Simulation summary

Na₂Ti₃O₇ (sodium titanium oxide) in P2₁/m by r²SCAN, of the electrons alone, at long wavelengths => refractive index n 2.045, birefringence Δn 0.266
CuMgCl₃ (copper magnesium chloride) in R-3c by r2SCAN => density 3.18 g/cc, energy relative to the most stable decomposition products 57 meV/atom, cohesive energy per atom 3.38 eV per atom
NaAlSe₂ (sodium aluminum selenide) in I4/mcm by r²SCAN+rVV10 => volume per atom 22.6 Å³/atom [experiment: NaAlSe2 (C2/c): volume = 24.88 Å³/atom (diffraction)]
Ti₂Mg₂CO₃ in R-3m by PBEsol => calculated band gap E_g 0.00 eV